Computed values

Q: What does r²SCAN give for Ta4AlSn (I422)?
A: The volume is 18 Å^3/atom.

Q: What does r²SCAN give for NiCu₃ (P4/mmm)?
A: The volume is 11 Å^3/atom.

Q: What does PET-OMAD-S (machine-learned potential) give for Pb₃Si₁₃ (R3m)?
A: The volume is 23 Å^3/atom.

Q: What does r²SCAN give for FePd₂Ni (P4/mmm) (-1% isotropic strain within the (001) plane)?
A: The volume is 13 Å^3/atom.

Task: estimate the rev-vdW-DF2 result for Se₂S (P2₁) (-2.4% isotropic strain within the (001) plane) (remark: doubtful: it relaxed to a cell whose proportions differ from the given one's by over 8%).
Answer: volume 25 Å^3/atom

Task: estimate the r²SCAN result for Ag2HgSnSe4 (Pmn21) (+3% uniaxial strain along [010]).
Answer: volume 28 Å^3/atom
When unstrained Ag2HgSnSe4 (Pmn21) is measured, the volume is 27.13 Å³/atom (diffraction).

Task: estimate the optB88-vdW result for CsCl-type GaRu.
Answer: volume 14 Å^3/atom
Experiment gives it a volume of 13.64 Å³/atom (diffraction).

Task: estimate the PBE0 result for NaAuS (Cmcm).
Answer: volume 24 Å^3/atom